Q: What does DFT (PBEsol) give for rhombohedral YZrAs₂ in R3̄m, No. 166 (at the lattice parameters of YZrP₂)?
A: The frequency of the lowest Γ-point optical mode (negative values denote imaginary frequencies) is 166.8 cm-1.

Q: What does HSE06 hybrid DFT give for monoclinic MgZn₅CdS₇ in Cm, No. 8?
A: The mean atomic volume is 21.0 Å3/atom.

Q: What does HSE06 hybrid DFT give for rhombohedral Tl₆MoO₁₂ in R3̄, No. 148?
A: The calculated band gap is 1.46 eV.

Task: estimate the DD-PBE0 result for orthorhombic K₃H₂F in Immm, No. 71 (external pressure of 4.5 GPa).
Answer: calculated lowest direct bandgap 7.325 eV

Q: What does PET-OMat-S (machine-learned potential) give for orthorhombic BAl₃N₃P in Amm2, No. 38?
A: The mean atomic volume is 11.3 Å3/atom.

Task: estimate the r2SCAN+D3(BJ) result for tetragonal CaAg₂Se₄ in I4₁/a, No. 88.
Answer: mean atomic volume 23.9 Å3/atom

Task: estimate the LAK result for trigonal ordered Sn₀.₅Ge₀.₅ in P3m1, No. 156.
Answer: mean atomic volume 31.0 Å3/atom

Q: What does DFT (PBEsol) give for tetragonal Y₃Ru₂Ga in P4/mmm, No. 123?
A: The elastic constant C33 is 134.0 GPa, the elastic constant C44 is 42.64 GPa, the ħω_p (directional average) is 5.183 eV, the basal-plane Drude plasma energy ħω_p is 5.661 eV, the bare c-axis plasma frequency ω_p,c is 4.063 eV and the ρ_0λ averaged over transport directions is 11.53 10⁻¹⁶ Ω m².

Q: What does PET-OMat-S (machine-learned potential) give for monoclinic Pd₅Sn in C2/m, No. 12 (+3% biaxial strain parallel to (010), zero out-of-plane strain)?
A: The strain-induced change in total energy is 26.26 meV per atom and the mean in-plane stress σ_∥ (positive = tensile) is 8.038 GPa.

Task: estimate the DFT (PBEsol) result for Ta4GaSiN2 in P-6m2 (remark: without LO-TO splitting).
Answer: highest phonon wavenumber at q = 0 (without LO–TO splitting) 599 cm-1

Task: estimate the DFT (PBEsol) result for tetragonal Ru₂Ni₄AlGe₅ in I4/mmm, No. 139.
Answer: mean atomic volume 12.7 Å3/atom

Task: estimate the r2SCAN meta-GGA result for Rb2NaScCl6 in Fm-3m (on the lattice of Rb2NaAlCl6) (remark: doubtful: two programs disagree under PBEsol).
Answer: median optical transition energy 10.36 eV

Q: What does HISS give for Hf2Ge2SeS in P4mm?
A: The mean atomic volume is 17.9 Å3/atom.

Task: estimate the r2SCAN meta-GGA result for FeCoSn4 in I422 (remark: doubtful).
Answer: mean atomic volume 19.0 Å3/atom

Task: estimate the DFT-LDA result for monoclinic Ag₂CdGeS₃Se in Cm, No. 8.
Answer: calculated lowest direct bandgap 0.192 eV

Q: What does DFT (PBEsol) give for hexagonal WS in P6̄m2, No. 187?
A: The elastic constant C13 is 229.0 GPa, the elastic constant C33 is 337.3 GPa, the elastic constant C44 is 79.00 GPa, the Poisson's ratio (Voigt–Reuss–Hill average) is 0.359, the longitudinal wave velocity of the polycrystalline aggregate is 5.173 km s⁻¹ and the S-wave velocity of the polycrystalline material is 2.425 km s⁻¹.

Task: estimate the PET-MAD-S 1.6 (machine-learned potential) result for trigonal BaMgAg₂Al₂ in P3̄m1, No. 164.
Answer: mean atomic volume 23.9 Å3/atom

Q: What does MS-B86bl give for tetragonal Ba₂OTe in P4/nmm, No. 129?
A: The calculated band gap is 2.23 eV.
When it is measured, the optical gap is 3.0 eV (approximate value).

Q: What does HSE06 hybrid DFT give for orthorhombic YNiB₂ in Amm2, No. 38?
A: The formation enthalpy is -0.33 eV per atom.

Q: What does DFT (PBEsol) give for tetragonal ordered GaP₀.₆Sb₀.₄ in I4̄m2, No. 119 (remark: doubtful: the gap is so narrow that the bands may be inverted)?
A: The electron band mass is 0.05 m_0.

Task: estimate the r2SCAN+SOC result for tetragonal Au₃Zn in P4/mmm, No. 123.
Answer: mean atomic volume 16.4 Å3/atom
In experiments on Au3Zn (Cmce), the volume is 16.26 Å³/atom (diffraction).

Task: estimate the optB88-vdW result for trigonal LiZnBiF₆ in P3, No. 143.
Answer: directional harmonic mean hole mass ⟨1/m_h*⟩⁻¹ 2.290 m_0

Task: estimate the HSE06 hybrid DFT result for tetragonal GaAl₂P₂Sb in I4̄m2, No. 119 (uniaxial strain ε = -1.2% along [001]).
Answer: calculated band gap 1.66 eV

Q: What does optPBE-vdW give for BaPtPb3 in I4mm (remark: doubtful)?
A: The density of states within about 0.2 eV of the Fermi energy is 0.411 states/eV per atom.